Simulation summary

| Formula | Space group | Case | observed | Method | Remark | Calculated bandgap energy [eV] |
|---|---|---|---|---|---|---|
| PdPt3S3Te | Pm | - | - | hybrid DFT (HSE06) | - | 0.74 |
| W2MoSi6 | C222 | under biaxial strain of +2.4% in the (100) plane | - | AM05 | - | 0.00 |
| Pb2ZrHfO6 | Pmm2 | - | - | HSE06@PBE | - | 3.22 |
| Li4Cl3Br | C2/m | - | - | DFT (PBE) | - | 5.64 |
| Sc2Ge2S5 | P-3m1 | - | - | hybrid DFT (HSE06) | - | 1.36 |
| 4H-Ge | P63/mmc | +1.12% shear strain between [1-100] and [0001] | - | DFT (PBEsol) | - | 0.00 |
| TiRuNiAl | P4mm | - | - | WC | - | 0.00 |
| LiCuAsCl | Pmmn | at the lattice parameters of LiAgAsCl | - | PBE+D3 | - | 0.00 |
| TaNbN2 | C2 | uniaxial strain ∥ [100]: -3.6% | - | revTPSS | - | 0.36 |
| WMo3Te8 | Pmm2 | -1% uniaxial strain along [001] | - | HSE06@PBE | - | 1.10 |
| 2H-SnS2 | P-3m1 | under biaxial strain of -0.8% in the (0001) plane | SnS2 (P-3m1): band gap = 2.21 eV (single crystal, grown by chemical vapor transport) | PBE0 | - | 2.79 |
| Sr2RuBiO6 | Fm-3m | - | - | DFT (r2SCAN) | not the ground state | 0.32 |
| reidite (ZrSiO4) | - | under biaxial strain of -2% in the (100) plane | unstrained ZrSiO4 (I41/amd): band gap = 7.1 eV (estimate from synchrotron-excited luminescence spectra) | PBE0@PBE | - | 7.15 |
| BeIBr | Ima2 | under biaxial strain of -2.4% in the (001) plane | - | HSE06@PBE | - | 5.35 |
| BaCaRu2O6 | P4/mmm | - | - | DFT (LDA) | - | 0.00 |
| CdMg3S3Te | P3m1 | under biaxial strain of +1% in the (0001) plane | - | DFT (PBEsol) | - | 0.97 |
| NiBi2PbO6 | R3 | - | - | PBEsol+U | - | 1.50 |
| K3Li3PAs | R3m | under biaxial strain of +1.6% in the (0001) plane | - | GW (G₀W₀@PBE) | - | 1.69 |
| WV2 | Fd-3m | on the lattice of TaV2 | - | DFT (r2SCAN) | - | 0.00 |
| La2YAlO6 | P3m1 | - | - | HSE06@PBE | - | 3.97 |
| Hf3Zr2S10 | - | 2D sheet, uniaxially strained by +1% along a shortest lattice vector | - | DFT (PBEsol) | - | 1.06 |
| KNi2In9 | P6/mmm | +2% biaxial strain in the (11-20) plane, other dimensions held | - | DFT (PBEsol) | - | 0.00 |
| Ga2S2Te | I4_1md | +3.6% biaxial strain parallel to (001), zero out-of-plane strain | - | HSE06@PBE | - | 2.92 |
| Na2CaOF2 | P4/mmm | - | - | GW (G₀W₀@PBEsol) | - | 4.66 |